Computed values

Formula	Symmetry	System	measured	Theory	Remark	Result
MgSiAs2O8	Amm2	-	-	MACE-MPA-0+D3(BJ) (machine-learned potential)	without LO-TO splitting	top zone-centre optical mode 966 1/cm
tetradymite-type Sb2SeTe2	-	(0001)-plane biaxial strain: -1.6%	unstrained Sb2SeTe2 (rhombohedral tetradymite-type, R-3m): highest zone-centre phonon = 168 cm⁻¹ (300 K, polarised micro-Raman)	PBE+D3(BJ)	without LO-TO splitting	top zone-centre optical mode 184 1/cm
YAuCu4	F-43m	+4.5% (001) biaxial strain, out-of-plane dimension fixed	-	DFT (PBE)	-	DOS within ~0.2 eV of E_F 0.576 states/eV per atom; elastic strain energy 40.46 meV atom⁻¹; average in-plane stress (tensile positive) 8.765 GPa
SnSi5	I-4m2	-	-	PET-OMat-S (machine-learned potential)	-	Hill shear modulus 46.98 GPa; Hill Young's modulus E_H 116.7 GPa; C11 145.6 GPa; C12 29.39 GPa; C13 51.72 GPa; C33 121.1 GPa
Ge3S5Se	P3m1	-	-	PET-OMat-S+D3(BJ) (machine-learned potential)	-	average volume per atom 20.2 Å3/atom
GaAl4BN6	P3m1	-	-	mBJ	-	calculated direct gap E_g,dir 4.477 eV
δ1-MoN	-	uniaxially strained by +2% along [1-100]	unstrained MoN (P63mc): volume = 10.01 Å³/atom (diffraction)	DFT-LDA	-	average volume per atom 9.9 Å3/atom
Ba2FeNbO6	P4/mmm	shear strain of +3.6% between the [100] and [001] directions	-	DFT (PBE)	-	net magnetic moment μ 0.42 μB/atom
Sn2GeSiO8	C2/m	-	-	DFT-LDA	-	average volume per atom 10.1 Å3/atom
CuGaSSe	Cc	-2.4% biaxial strain in the (100) plane	-	r2SCAN meta-GGA	-	orientationally averaged effective hole mass (harmonic average) 0.324 m₀
Cs2Li2CrO4	P-1	-	-	PBE+U	-	average volume per atom 17.5 Å3/atom
GaAl2P2As	Imm2	-	-	DFT (PBE)	-	cell length a 3.948 Å; unit-cell parameter b 11.84 Å; unit-cell edge length c 5.580 Å; density 3.317 g/cm3; mean NN distance 2.399 Å
Co5Cu3	P-6m2	-	-	DFT (PBE)	-	DOS within ~0.2 eV of E_F 0.816 states/eV per atom; spin polarisation near the Fermi level -60.00 %; maximum local spin moment 1.727 Bohr magnetons
Li2ZnSnS4	I-42m	-	Li2ZnSnS4 (Pc): band gap = 2.87 eV (powder, diffuse reflectance)	DFT (PBE)	-	calculated direct gap E_g,dir 1.765 eV
Sr2CaF6	Immm	-	-	DFT (PBEsol)	-	CBM effective mass 0.52 m₀
RuNbO4	P21/c	-	-	DFT (PBEsol)	-	net magnetic moment μ 0.05 μB/atom
HfSi4C5	I-4	-	-	DFT (PBE)	-	average volume per atom 11.4 Å3/atom
Fe2Co3Au3	P-4m2	on the lattice of Fe2Co3Cu3	-	DFT (PBE)	-	net magnetic moment μ 1.23 μB/atom
WMo2	P-3m1	+1.5% uniaxial strain along [0001]	-	DFT (PBEsol)	-	DOS within ~0.2 eV of E_F 0.561 states/eV per atom; Fermi-surface average of v_F 7.526 10⁵ m/s; elastic strain energy 3.524 meV atom⁻¹; stress along the uniaxial loading direction (positive for tension) 4.614 GPa
YSc2Al2N5	Imm2	-	-	DFT-LDA	-	E_form -1.74 eV atom⁻¹
Fe2Ni2N	Cmmm	-	-	DFT-LDA	-	net magnetic moment μ 0.89 μB/atom
Pb3S2Se	Cmcm	-	-	DFT (PBE)	-	cell length a 6.082 Å; unit-cell parameter b 18.24 Å; unit-cell edge length c 6.082 Å
CuHfTiBi3	Pmm2	shear strain of +2.25% between the [001] and [100] directions	-	DFT (PBEsol)	-	mean NN distance 2.878 Å; shortest Ti–X distance (X in the first shell) 2.870 Å; distance from titanium to the furthest atom in its first coordination sphere 3.024 Å
C15 ZrV2	Fd-3m	-	a = 7.416 Å (MgCu2 type), density = 6.4 g/cm³	r2SCAN meta-GGA	-	cell length a 7.337 Å; density 6.496 g/cm3; mean NN distance 2.743 Å; shortest Zr–X distance (X in the first shell) 3.042 Å; distance from zirconium to the furthest atom in its first coordination sphere 3.177 Å
BaCaCu2O4	Amm2	-	-	PBEsol+D3(BJ)	-	DOS within ~0.2 eV of E_F 0.189 states/eV per atom
Sn2Ge3SiN8	Cm	-	-	DFT (PBEsol)	-	cell length a 10.29 Å; unit-cell parameter b 5.943 Å; unit-cell edge length c 6.001 Å; density 6.563 g/cm3; mean NN distance 1.946 Å; interaxial angle β in the conventional cell 124.8 deg
Ti2Ta2Co2C	I-4m2	-	-	DFT (PBE)	-	maximum local spin moment 0.120 Bohr magnetons
PtInSn	P4/mmm	-	-	DFT (PBEsol)	-	average volume per atom 22.0 Å3/atom
GeSc4Te7	P-3m1	-	-	rev-vdW-DF2	-	bulk modulus K 33 GPa
SnGeSe4	-	atomically thin sheet, +2.4% equibiaxial in-plane strain	-	DFT (PBE)	-	minimum optical phonon frequency ω_min at the Γ point (imaginary modes negative) 64.57 1/cm
NaMnP	P4/nmm	-	ordered moment = 3.65 μB (PbFCl type, for Mn, extrapolated to 0 K)	AM05	-	DOS within ~0.2 eV of E_F 0.572 states/eV per atom; spin polarisation near the Fermi level -36.46 %; maximum local spin moment 1.435 Bohr magnetons
TaVO5	Pm	under 6 GPa	-	r2SCAN meta-GGA	-	density 6.332 g/cm3; mean NN distance 1.814 Å; average of the 6 shortest interatomic distances from the V site 1.874 Å